DFT results

We ran EAM (force field) on alpha′-CoFe (under biaxial strain of -1% in the (001) plane) and found that its volume per atom is 11.3 Å^3/atom. Experiment gives unstrained CoFe (Pm-3m) a volume of 11.66 Å³/atom (diffraction).

When the beryllium gallium oxide BeGa2O4 (P21/m, monoclinic) is calculated with DFT-PBE, the volume per atom is 11.6 Å^3/atom.

When ordered In0.75Ga0.25Sb (Cm, monoclinic) is calculated with PET-OMat-S (machine-learned potential), the volume per atom is 34.9 Å^3/atom.

When intermetallic NiCuAl3 (P3m1, trigonal) (under 2.5 GPa pressure) is calculated with PET-OMat-S (machine-learned potential), the volume per atom is 14.0 Å^3/atom.

We ran DFT-PBE on cubic perovskite SrNbO3 (Pm-3m) and found that its volume per atom is 13.3 Å^3/atom. In the lab, SrNbO3 (Pnma) shows a volume of 13.07 Å³/atom (diffraction).

We ran DFT-PBE on intermetallic MnFeCo2Ni4 (Pmm2, orthorhombic) and found that its volume per atom is 11.2 Å^3/atom.

When L11 PtCu (R-3m) is calculated with MEAM (force field), the volume per atom is 13.8 Å^3/atom.

When CdHgPBr (Pmm2, orthorhombic) (uniaxial [010] strain of +0.5%) is calculated with DFT-PBEsol, the volume per atom is 29.2 Å^3/atom.

When β-copper monochloride is calculated with PBEsol+D3(BJ), the volume per atom is 18.2 Å^3/atom. In experiments on it, the volume is 21.25 Å³/atom (diffraction).

We ran Stillinger-Weber (force field) on Cd2HgSeTe2 (P3m1) (-0.75% biaxial strain in the (0001) plane) and found that its volume per atom is 31.6 Å^3/atom.

When wurtzite aluminium antimonide is calculated with MACE-MPA-0 (machine-learned potential), the volume per atom is 29.9 Å^3/atom. Experimentally, AlSb (F-43m) has a volume of 28.86 Å³/atom (diffraction).

When LaRh3 (R-3m) (-1% uniaxial strain along [11-20]) is calculated with DFT-PBEsol, the volume per atom is 17.6 Å^3/atom. When unstrained LaRh3 (R-3m) is measured, the volume is 18.06 Å³/atom (diffraction).

When Nb4CP3 (P3m1, trigonal) is calculated with DFT (LDA), the volume per atom is 14.3 Å^3/atom.

When intermetallic NiMo (P2/m, monoclinic) is calculated with SevenNet-l3i5 (machine-learned potential), the volume per atom is 13.3 Å^3/atom.

When intermetallic IrCoAl2 (P4/mmm, tetragonal) is calculated with DFT-PBE, the volume per atom is 12.7 Å^3/atom.

We ran DFT-PBE on intermetallic Co2Ni2CuPd (P3m1, trigonal) (uniaxial [0001] strain of -2%) and found that its volume per atom is 11.8 Å^3/atom.

We ran DFT-PBE on the iron arsenide Fe4As (P-43m, cubic) and found that its volume per atom is 15.4 Å^3/atom.

We ran MACE-MPA-0 (machine-learned potential) on the scandium cobalt silicide ScCoSi (Pnma, orthorhombic) (uniaxial [100] strain of -0.75%) and found that its volume per atom is 14.5 Å^3/atom.

When beta-LiAl (Fd-3m) (+1% uniaxial strain along [001]) is calculated with PET-OMAD-S (machine-learned potential), the volume per atom is 15.8 Å^3/atom.

When Fe4Co5Pt (Cmmm) is calculated with DFT-PBEsol, the volume per atom is 11.5 Å^3/atom.

When NbTi3O8 (C2/m) (+1.2% uniaxial strain along [100]) is calculated with MACE-MPA-0 (machine-learned potential), the volume per atom is 11.2 Å^3/atom.

We ran DFT (LDA) on MoP (molybdenum monophosphide) (P63/mmc, hexagonal) (under 10 GPa pressure) and found that its volume per atom is 13.4 Å^3/atom. As measured, MoP (P-6m2) at ambient pressure has a volume of 14.35 Å³/atom (diffraction).

We ran BLYP on tetragonal silver gallium disulfide (under 4 GPa pressure) and found that its volume per atom is 22.1 Å^3/atom. Experimentally, AgGaS2 (I-42d) at ambient pressure has a volume of 21.15 Å³/atom (diffraction).

When the cobalt ruthenium silicide Co2RuSi6 (P-3m1, trigonal) is calculated with DFT (LDA), the volume per atom is 13.0 Å^3/atom.